DFT results

HfPtS4 (P2/m), +1.6% uniaxial strain along [001], other dimensions held by HSE06@PBE -> calculated smallest direct gap 1.827 eV
Ta2O5 (Cmmm), +2% biaxial strain in the (100) plane, other dimensions held by HSE06@PBE -> calculated smallest direct gap 4.377 eV; vs observed: unstrained Ta2O5 (Amm2): band gap 4.0 eV (powder, diffuse reflectance)
BaPt2S3 (P41212), -1.6% biaxial strain in the (001) plane by HSE06@PBE -> calculated smallest direct gap 2.275 eV
NaSbSeTe, sheet, +2.4% uniaxial strain along a shortest lattice vector, other dimensions held by HSEsol -> calculated smallest direct gap 0.499 eV
CrVO4-type InVO4 by PBE0 -> calculated smallest direct gap 5.413 eV
O1 S1 Sn1 (P3m1), cell parameters taken from PtOS by r2SCAN -> calculated smallest direct gap 0.484 eV
Ge1 O6 Si2 (C222), (100) biaxial strain, ε = +1.2% by r2SCAN+SOC -> calculated smallest direct gap 5.343 eV
Al5 B2 N7 (R3m) by PBEsol -> calculated smallest direct gap 3.711 eV
2H delafossite CuAlO2, +2% biaxial strain parallel to (0001), zero out-of-plane strain by HSE06 -> calculated smallest direct gap 4.017 eV
AgCuCl2 (silver copper chloride) (P3m1), external pressure of 2 GPa by PBE -> calculated smallest direct gap 0.369 eV
CsAgO (I4/mmm), started as I4/m by PW91 -> calculated smallest direct gap 1.459 eV
BaSrTi2O6 (P4/mmm), +3% biaxial strain in the (001) plane by HSE06 -> calculated smallest direct gap 3.225 eV; vs observed: BaSrTi2O6 (alloy, Pm-3m): smallest direct gap 3.96 eV (film, optical transmittance)